Simulation summary

## Nd4O4Se3 [Amm2, No. 38]
r²SCAN+rVV10 results
bulk modulus: 91 GPa

## FeRe3V3Si [R3m, No. 160]
r2SCAN meta-GGA results
bulk modulus: 256 GPa

## AlReGe [I4mm, No. 107]
r2SCAN meta-GGA results
bulk modulus: 207 GPa

## MoO3 [Ama2, No. 40]
r²SCAN+rVV10 results
bulk modulus: 63 GPa

## PtPbF6 [R-3m, No. 166]
r2SCAN meta-GGA results
bulk modulus: 68 GPa

## AgCsCl3 [I4/mcm, No. 140]
r2SCAN meta-GGA results
bulk modulus: 24 GPa

## Lu2O3 [Pbcn, No. 60]
DFT (PBE) results
bulk modulus: 157 GPa
experiment: Lu2O3 (Ia-3): bulk modulus 161 GPa (powder, sonic resonance)

## hexagonal TaB2
DFT (PBE) results
bulk modulus: 305 GPa
experiment: bulk modulus 336.3 GPa (AlB2-type hexagonal, powder, equation of state from high-pressure X-ray diffraction)

## InCsSb2 [C2/m, No. 12]
r²SCAN+rVV10 results
bulk modulus: 21 GPa

## Chevrel-phase Mo3Se4, treated as non-magnetic
r2SCAN meta-GGA results
bulk modulus: 33 GPa

## GdLi3Sb2 [P-3m1, No. 164]
r2SCAN meta-GGA results
bulk modulus: 46 GPa

## AlCr3Si5 [C2, No. 5]
DFT (PBE) results
bulk modulus: 185 GPa

## Co3TmB2 [P6/mmm, No. 191]
DFT (PBE) results
bulk modulus: 214 GPa

## chalcopyrite AlAgS2 [I-42d, No. 122]
r²SCAN+rVV10 results
bulk modulus: 73 GPa

## Ni4Zn3As [Im-3m]
r2SCAN meta-GGA results
bulk modulus: 170 GPa

## Heusler SnTiCo2
r2SCAN meta-GGA results
bulk modulus: 172 GPa